With BEEF-vdW, we obtain for AgLaSb2 (P4/nmm, No. 129) an energy of formation of -0.72 eV/atom. With LAK, we obtain for AlCTi2 MAX phase an energy of formation of -0.73 eV/atom. With r2SCAN+D4, we obtain for AsNaS2 (P21/c, No. 14) an energy of formation of -0.72 eV/atom. Calculations on C15 LaPt2 (Fd-3m, No. 227) with DFT (r2SCAN) yield an energy of formation of -1.16 eV/atom. Calculations on 1T-vanadium diselenide with HSE06+D3 yield an energy of formation of -0.87 eV/atom. Calculations on Ni3Sn-type LaAl3 (P63/mmc) with AM05 yield an energy of formation of -0.43 eV/atom. In the lab, LaAl3 (P63/mmc) shows a formation enthalpy of -176 kJ/mol (powder, direct calorimetry). With DFT (PBE), we obtain for rhodium silicide (P21/c, No. 14) an energy of formation of -0.80 eV/atom. Experimentally, RhSi (P213) has a formation enthalpy of -122.17 kJ/mol, or -0.63312 eV/atom. Calculations on LiMgVO4 (Cmcm) with HSEsol yield an energy of formation of -2.65 eV/atom. Calculations on CuMnO2 (C2/m, No. 12) with DFT (r2SCAN) yield an energy of formation of -1.53 eV/atom. With BEEF-vdW, we obtain for BaCuSF (P4/nmm) an energy of formation of -2.13 eV/atom. With HSE06+D3, we obtain for iridarsenite (iridium diarsenide) an energy of formation of -0.68 eV/atom. With vdW-DF-cx, we obtain for InPd (Pm-3m, No. 221) an energy of formation of -0.52 eV/atom. Experimentally, InPd (Pm-3m) has a formation enthalpy of -122.8 kJ/mol (powder, 320 K, liquid-tin solution calorimetry).